crystal & space group & case & functional & remark & result & measured \\
\hline
Br2CSe4 & Pna21, No. 33 & - & TASK & - & calculated lowest direct bandgap 2.224 eV & - \\
Co3Fe3Hf4Mn2 & C2/m, No. 12 & - & MACE-MPA-0 (machine-learned potential) & without LO-TO splitting & maximum zone-center phonon frequency (no LO-TO splitting) 296 cm⁻¹ & - \\
AsEu4La4Sb3 & Amm2, No. 38 & - & MACE-MPA-0 (machine-learned potential) & - & heat of formation -0.91 eV atom⁻¹ & - \\
AsBiO4 & I41/amd, No. 141 & - & MACE-MPA-0 (machine-learned potential) & - & minimum optical phonon frequency ω_min at the Γ point (imaginary modes negative) 68.66 cm⁻¹ & - \\
As2SbTe3 & P-3m1, No. 164 & - & r²SCAN+rVV10 & - & mass density 6.330 g/cc; mean distance to the closest neighbouring atom 2.875 Å; cell parameter a 4.120 Å; length of lattice vector c 23.35 Å; average As-site bond length (6 nearest neighbors) 2.919 Å & - \\
YBa2Ag3O6 & P4/mmm & - & MS2 & - & density of electronic states g(E) within roughly 0.4 eV on either side of the Fermi level 0.109 states/eV per atom & - \\
Al11Cr4 & P-1, No. 2 & at 4 GPa & SOGGA & doubtful: the cells may differ in a second way, such as a distortion that only some of them made, so their differences needn't come from the stated change & V/N 13.8 A^3/atom & - \\
NbPtSe2Te2 & P-3m1 & - & r²SCAN+rVV10 & - & cell parameter a 3.711 Å; length of lattice vector c 12.27 Å; mass density 7.955 g/cc; mean distance to the closest neighbouring atom 2.657 Å & - \\
LaSi2Zn2 & P4/mmm, No. 123 & on the lattice of Mg2LaSi2 & PBEsol & - & density of electronic states g(E) within roughly 0.2 eV on either side of the Fermi level 0.348 states/eV per atom & - \\
Pt4RhV3 & Amm2, No. 38 & at 8 GPa & r2SCAN & - & calculated E_gap 0.00 eV & - \\
CoMoRu3Ti3 & P4mm, No. 99 & - & r2SCAN & - & magnetic moment per atom 0.26 Bohr magnetons per atom & - \\
As4Ga4HgSe & R3m, No. 160 & +3.6% uniaxial strain along [1-100] & r2SCAN & - & V/N 24.4 A^3/atom & - \\
pseudobrookite-type Al2O5Ti & - & +1.2% biaxial strain in the (001) plane & r2SCAN & - & electron band mass 2.77 m0 & - \\
CsGeF3 & R3c & - & PBEsol & - & heat of formation -2.47 eV atom⁻¹ & - \\
CoCu3Pt4 & P4/mmm, No. 123 & - & MACE-MPA-0 (machine-learned potential) & - & c44 99.75 GPa; Poisson's ratio ν_H in the Hill approximation 0.325; v_L (polycrystal) 4.335 km/s; polycrystalline transverse sound velocity 2.207 km/s; θ_D^el 307.2 K & - \\
Ca2Pt2Al & Immm & - & PBEsol & - & calculated E_gap 0.00 eV & - \\
Ni2Si2Zr & I4/mmm, No. 139 & - & PBEsol & - & heat of formation -0.90 eV atom⁻¹ & - \\
Hf2Rh & I4/mmm & - & PBEsol & - & V/N 18.2 A^3/atom & - \\
Cu4GeHg2Se8Sn & Amm2, No. 38 & - & MACE-MPA-0 (machine-learned potential) & - & minimum optical phonon frequency ω_min at the Γ point (imaginary modes negative) 28.15 cm⁻¹ & - \\
Co4GeRu4Si3 & Pm, No. 6 & - & PBEsol & - & V/N 11.8 A^3/atom & - \\
CaO8P2Ti & C2/m, No. 12 & +3.6% biaxial strain in the (100) plane, other dimensions held & PBEsol & - & strong optical absorption onset E_onset at 10 μm⁻¹ 2.994 eV; optical reflectance for 589 nm light 13.51 %; index of refraction n for 589 nm light 2.162; k (589 nm) 0.001; index of refraction n for 193 nm light 1.833; k (193 nm) 0.488 & - \\
MgSc2Ru & P4/mmm & - & RPA@r²SCAN & - & heat of formation -0.39 eV atom⁻¹ & - \\
Al5GaP5Sb & P3m1, No. 156 & on the lattice of GaAl5P5As & HSE06 & - & calculated lowest direct bandgap 1.022 eV & - \\
Ba3SrTa2O9 & P63/m & +2.4% biaxial strain in the (0001) plane & HSE06 & - & V/N 16.9 A^3/atom & unstrained Ba3SrTa2O9 (P63/m): volume 16.35 Å³/atom (diffraction) \\
Co2NiRhW2 & C2, No. 5 & -1.6% biaxial strain in the (001) plane & PBEsol & - & V/N 12.3 A^3/atom & - \\
Yb2O2S & P-3m1 & at 6 GPa & r2SCAN & 4f levels left out & calculated E_gap 3.60 eV & - \\
Cs2RbS2Se2Ta & Cmm2, No. 35 & - & r2SCAN & - & electron band mass 1.03 m0 & - \\
GaSrZn3 & I4mm, No. 107 & +0.75% biaxial strain in the (110) plane & PET-OMAD-S (machine-learned potential) & - & V/N 19.7 A^3/atom & - \\
ZrTa2Fe3 & P4/mmm & -1.2% biaxial strain in the (001) plane & PBEsol & - & strain along the (001) plane normal 1.238 % & - \\
BaPd2S4 & P21/m & -0.8% biaxial strain in the (001) plane & PBE0-1/3 & - & calculated lowest direct bandgap 3.204 eV & - \\
BaCaMnO4 & I4mm, No. 107 & on the lattice of BaSrMnO4 & mBJ & - & maximum site-projected spin moment 2.501 μB & - \\
O6Si2Ti & C2, No. 5 & +3.6% shear strain between [001] and [010] & LDA & - & elastic strain energy 0.736 meV atom⁻¹; shearing stress (τ) 0.526 GPa & - \\